Computed values

rocksalt indium monophosphide [Fm-3m, #225] was studied in GGA-PBE, where its volume equals 21.2 Å^3/atom. Experiment gives InP (F-43m) a volume of 25.27 Å³/atom (diffraction). ZnSnSSe [Amm2, #38] (at p = 6 GPa) was studied in r2SCAN meta-GGA, where its volume equals 20.3 Å^3/atom. Within MACE-MPA-0+D3(BJ) (machine-learned potential), rhombohedral LaGaO3 [R-3c] (started as R-3c) is found to have a volume of 11.9 Å^3/atom. In experiments on it, the volume is 11.91 Å³/atom (diffraction). MnSeO4 (manganese(II) selenate) [Cmcm, #63] (moments aligned ferromagnetically) was studied in r2SCAN meta-GGA, where its volume equals 13.1 Å^3/atom. Measurements on MnSeO4 (Pnma) find a volume of 13.39 Å³/atom (diffraction). Within r2SCAN+SOC, WRuN [P4/nmm, #129] is found to have a volume of 11.5 Å^3/atom. Ag6ZnSn [Pmm2, #25] was studied in r2SCAN meta-GGA, where its volume equals 17.7 Å^3/atom. δ′-niobium(III) nitride (uniaxial strain ε = +2% along [0001]) was studied in PET-OMAD-S (machine-learned potential), where its volume equals 10.6 Å^3/atom. In experiments on unstrained NbN (P63/mmc), the volume is 10.55 Å³/atom (diffraction). TiNbPt4Al2 [P4/mmm, #123] was studied in GGA-PBE, where its volume equals 15.6 Å^3/atom. BaSrZr2O6 [R3m, #160] was studied in MACE-MPA-0 (machine-learned potential), where its volume equals 15.1 Å^3/atom. WMo3 [P4/mmm, #123] was studied in GGA-PBEsol, where its volume equals 15.4 Å^3/atom. Within GGA-PBEsol, InFeO3 [P63/mmc] is found to have a volume of 11.2 Å^3/atom. In experiments on InFeO3 (P63/mmc), the volume is 11.67 Å³/atom (296 K, diffraction). B2 MgAu [Pm-3m, #221] was studied in GGA-PBE, where its volume equals 18.1 Å^3/atom. In the lab, it shows a volume of 17.31 Å³/atom (diffraction). Ge2ZrNbO6 [Pmm2] was studied in SevenNet-l3i5 (machine-learned potential), where its volume equals 14.4 Å^3/atom. Within PBE+U, BaNiF4 (barium nickel tetrafluoride) [Cmc21, #36] is found to have a volume of 15.1 Å^3/atom. Measurements on BaNiF4 (Cmc21) find a volume of 14.59 Å³/atom (296 K, diffraction). Within PET-OMAD-S (machine-learned potential), Ti2TaNbN4 [P2/m, #10] (at p = 12 GPa) is found to have a volume of 9.5 Å^3/atom. Within PBE+D3(BJ), zinc-blende CdS [F-43m] is found to have a volume of 25.3 Å^3/atom. Measurements on it find a volume of 24.81 Å³/atom (diffraction). Within WC, Mg2AgCd [Fm-3m] (at 4 GPa) is found to have a volume of 18.0 Å^3/atom. Within GGA-PBEsol, GeSi3O8 [Cmmm, #65] (biaxially strained by +1% in the (001) plane) is found to have a volume of 8.4 Å^3/atom. Sr2HfZrO6 [P4/mmm, #123] was studied in DFT-LDA, where its volume equals 13.6 Å^3/atom. Within DFT-LDA, In2Ga2Se3Te [Cm] (+2% biaxial strain in the (100) plane) is found to have a volume of 27.6 Å^3/atom. ZrMoP2 [Imm2, #44] (uniaxial strain ε = +0.5% along [001]) was studied in PBE+rVV10L, where its volume equals 16.4 Å^3/atom. Sn3SSe2 [P-3m1] was studied in GGA-PBEsol, where its volume equals 22.5 Å^3/atom. cubic dimagnesium stannide (at p = 2 GPa) was studied in revTPSS, where its volume equals 24.9 Å^3/atom. Experiment gives Mg2Sn (Fm-3m) at ambient pressure a volume of 25.73 Å³/atom (diffraction). Within EAM (force field), W7Mo [C2/m, #12] (uniaxial strain ε = +1.6% along [010]) is found to have a volume of 16.0 Å^3/atom. Within SCAN, C (carbon) [Fd-3m, #227] is found to have a volume of 5.6 Å^3/atom. Experiment gives C (Fd-3m) a volume of 5.67 Å³/atom (293 K, diffraction). PbCNi3 [Pm-3m] was studied in GGA-PBEsol, where its volume equals 11.8 Å^3/atom. Within PET-OMAD-S (machine-learned potential), Ta2WN3 [P-62m, #189] is found to have a volume of 11.1 Å^3/atom. Within PET-MAD-S 1.6 (machine-learned potential), InGaTe2 [I222, #23] (biaxially strained by -3% in the (001) plane) is found to have a volume of 30.0 Å^3/atom. Within GGA-PBE, In2GaAlO6 [R3, #146] (uniaxial strain ε = -2.4% along [1-100]) is found to have a volume of 10.9 Å^3/atom. Within MACE-MPA-0 (machine-learned potential), CsBiO2 [C2/c] is found to have a volume of 26.3 Å^3/atom. Within GGA-PBE, zincblende indium mononitride is found to have a volume of 16.0 Å^3/atom. When InN (P63mc) is measured, the volume is 15.39 Å³/atom (diffraction). Within PBE+U, Eu2Mo3Re [P63/mmc] is found to have a volume of 20.3 Å^3/atom.